| formula | space group | system | observed | theory | result |
|---|---|---|---|---|---|
| GeH₄ | #15 | - | - | GW (G₀W₀@HSE06) | theoretical smallest direct gap 3.255 eV |
| Ag₂Bi₂ZrO₄Se₂ | #139 | - | - | HSE06 | theoretical smallest direct gap 1.893 eV; median energy of the optical transitions 5.015 eV |
| Sr2ZrO2Se2 | I4/mmm | on the lattice of Sr2ZrO2S2 | - | CAM-B3LYP | theoretical smallest direct gap 5.435 eV; median energy of the optical transitions 10.36 eV |
| In2Al4As3P3 | P3m1 | +1.5% biaxial strain in the (0001) plane | - | revPBE0 | theoretical smallest direct gap 2.581 eV |
| UH₂O₄ | #64 | +3% biaxial strain in the (100) plane | - | r²SCAN | theoretical smallest direct gap 2.334 eV |
| Ga₃AlPAs₃ | #25 | - | - | HSE06 | theoretical smallest direct gap 1.923 eV |
| Ge₄Zn₂O₄Br₃Cl | #1 | - | - | TPSS | theoretical smallest direct gap 2.451 eV |
| AuC₆F₅ | #63 | - | - | LC-ωPBE | theoretical smallest direct gap 8.543 eV; median energy of the optical transitions 13.83 eV |
| vacancy-ordered double perovskite Rb₂SeBr₆ | - | at 4 GPa | - | r2SCAN0 | theoretical smallest direct gap 3.380 eV |
| GaSH | #1 | - | - | GW (G₀W₀@LDA) | theoretical smallest direct gap 3.623 eV |
| Pb₂Mg₂SeTe₃ | #115 | - | - | WC | theoretical smallest direct gap 1.044 eV |
| Sn₂Zr₂S₇Se | #156 | - | - | mTASK | theoretical smallest direct gap 1.911 eV |
| CsCaBiBr6 | P-31c | - | - | HSE06 | theoretical smallest direct gap 4.627 eV |
| Ba₂Sc₂O₅ | #123 | at 3 GPa | - | MS2 | theoretical smallest direct gap 1.707 eV |
| C₂H₄P₄ | #9 | - | - | B3LYP | theoretical smallest direct gap 2.447 eV |
| KHg₂F₅ | #71 | - | - | vdW-DF3-opt2 | theoretical smallest direct gap 1.774 eV |
| C₁₆H₁₀ZnN₄S₄ | #5 | +1% biaxial strain in the (010) plane | - | r2SCAN+D3(BJ) | theoretical smallest direct gap 2.987 eV |
| HgZn₃S₂Se₂ | #160 | +2% biaxial strain in the (0001) plane | - | LMBJ | theoretical smallest direct gap 1.440 eV |
| SrTi₃O₇ | #11 | +2% uniaxial strain along [100] | - | GW (G₀W₀@HSE06) | theoretical smallest direct gap 5.077 eV |
| C12H12S4 | P21/c | at 2 GPa | - | HSE06+D3(BJ) | theoretical smallest direct gap 2.137 eV; hole mass (harmonic mean over directions) 0.700 m_e |
| LaHI₂ | #194 | - | - | HSE12s | theoretical smallest direct gap 4.042 eV |
| B3Al5As3P5 | R3m | - | - | HISS | theoretical smallest direct gap 1.777 eV |
| RbBe₄As₃ | #123 | - | - | PBE0-1/3 | theoretical smallest direct gap 2.525 eV |
| Zn4SSe3 | Amm2 | -1.5% uniaxial strain along [010] | - | HSE06 | theoretical smallest direct gap 2.527 eV |
| Pb3Hg2S5 | I4/mmm | - | - | HSE06 | theoretical smallest direct gap 1.189 eV; hole mass (harmonic mean over directions) 0.387 m_e |
| chalcopyrite CuGaTe₂ | #122 | +1% uniaxial strain along [110] | unstrained CuGaTe2 (I-42d): band gap = 1.2 eV | evGW@r2SCAN | theoretical smallest direct gap 1.123 eV |
| Cd₅Zn₂S₆Se | #160 | -3% uniaxial strain along [0001] | - | r²SCAN | theoretical smallest direct gap 1.618 eV |
| Sn2GeSi5 | Imm2 | - | - | HSE06 | theoretical smallest direct gap 0.470 eV |
| Pb₄HgS₅ | #166 | - | - | r²SCAN | theoretical smallest direct gap 0.836 eV |
| delafossite AgAlO₂ | #166 | - | - | MN12-SX | theoretical smallest direct gap 4.267 eV |
| Sc₃GaAl₂N₆ | #8 | -1.6% uniaxial strain along [001] | - | HSE06 | theoretical smallest direct gap 3.867 eV |
| CTe₂ | #136 | - | - | HSE12 | theoretical smallest direct gap 2.564 eV; hole mass (harmonic mean over directions) 0.646 m_e |